According to r2SCAN+rVV10, Al2Si2O5(OH)4 (space group P1) has a formation enthalpy of -2.46 eV atom⁻¹. When Al2Si2O5(OH)4 (P1) is measured, the formation enthalpy is -4120 kJ/mol (powder, 298 K, drop-solution calorimetry in lead borate).
At the r2SCAN+rVV10 level, Ca3N2 (space group R-3c) shows a formation enthalpy of -0.98 eV atom⁻¹. As measured, Ca3N2 (hexagonal) has a formation enthalpy of -432 kJ/mol.
At the r2SCAN+U level, MgCoF6 (space group C2/m, no. 12) (spin-restricted) shows a formation enthalpy of -2.43 eV atom⁻¹.
At the DFT-r2SCAN level, LuMnSn2 (space group Pbam) shows a formation enthalpy of -0.41 eV atom⁻¹.
At the r2SCAN+rVV10 level, Cd3Se2S (space group P3m1, no. 156) shows a formation enthalpy of -0.74 eV atom⁻¹.
According to DFT-r2SCAN, Nb2MoRu (space group Fm-3m, no. 225) has a formation enthalpy of -0.28 eV atom⁻¹.
At the DFT-r2SCAN level, K3PO4 (space group Pnma) shows a formation enthalpy of -2.39 eV atom⁻¹. As measured, it has a formation enthalpy of -1950.2 kJ/mol (298.15 K).
At the r2SCANh level, SrCa4O5 (space group C2/m) shows a formation enthalpy of -3.15 eV atom⁻¹.
According to DFT-r2SCAN, La2Ge2Si (space group C2/m, no. 12) has a formation enthalpy of -0.81 eV atom⁻¹.
According to DFT-r2SCAN, Cs3Mg2Cl7 (space group I4/mmm, no. 139) has a formation enthalpy of -2.27 eV atom⁻¹.
According to DFT-HSE06, CsKTe3 (space group Cmc2_1, no. 36) has a formation enthalpy of -0.81 eV atom⁻¹.
According to DFT-r2SCAN, Ti8C3N2 (space group C2/m, no. 12) has a formation enthalpy of -1.18 eV atom⁻¹.